Calculated properties

Task: estimate the DFT (PBEsol) result for CaPd2P2 in I4/mmm, no. 139 (biaxially strained by +1% in the (001) plane).
Answer: lattice constant a 4.157 Å, lattice constant c 9.530 Å, density 6.351 g/cm³, mean distance to the nearest neighbour 2.477 Å, shortest distance from P to its first shell of neighbours 2.178 Å and longest distance from P to its first shell of neighbours 2.448 Å
When unstrained CaPd2P2 (I4/mmm) is measured, a = 4.138 Å (powder X-ray diffraction).

Task: estimate the DFT (PBE) result for Pd4GeTi in P-6m2, no. 187 (remark: doubtful: it includes the strain energy of another functional's geometry).
Answer: formation energy -0.41 eV/atom

Q: What does DFT (r2SCAN) give for a sheet of GeP (-1% biaxial strain in its plane)?
A: The hole mass (harmonic mean over directions) is 0.663 m_e, the energy relative to the unstrained cell is 2.471 meV/atom and the mean in-plane stress, positive in tension is -1.136 N/m.

Q: What does rVV10 give for GaAlB2P4 in Pmm2, no. 25?
A: The density is 2.482 g/cm³, the mean distance to the nearest neighbour is 1.971 Å, the lattice constant a is 3.513 Å, the lattice constant b is 7.286 Å, the lattice constant c is 6.333 Å and the mean distance from the P site to its first shell of neighbours is 1.924 Å.